Computed values

formula & symmetry & lab value & theory & calculated Eg (direct) [eV] \\
\hline
double perovskite Ba2InNbO6 & - & - & r²SCAN & 4.09 \\
In1 Li1 Po2 & I-42d & - & HSE06 & 1.28 \\
berlinite (AlPO4) & P3121 & - & HSE06 & 7.82 \\
Ba3 O9 Sn1 Ta2 & P63/m & - & HSE06 & 3.28 \\
F1 H1 O1 Sr1 & Pmn21 & - & HSE06 & 6.45 \\
Cs1 F3 Sr1 & I4/mcm & - & HSE06 & 8.59 \\
SrBAsO5 & P3121 & - & HSE06 & 5.52 \\
Br2 Sn1 & Pnma & band gap 3.4 eV (powder, 300 K, diffuse reflectance) & r2SCAN+rVV10 & 2.00 \\
B2 Na2 O7 Sb2 & P-3m1 & - & HSE06 & 4.21 \\
B1 H1 O2 & Cc & - & r²SCAN & 8.03 \\
B1 Ba2 Cl1 N2 & R-3m & - & HSE06 & 4.08 \\
Ca1 H1 N1 & P4/nmm & - & HSE06 & 3.23 \\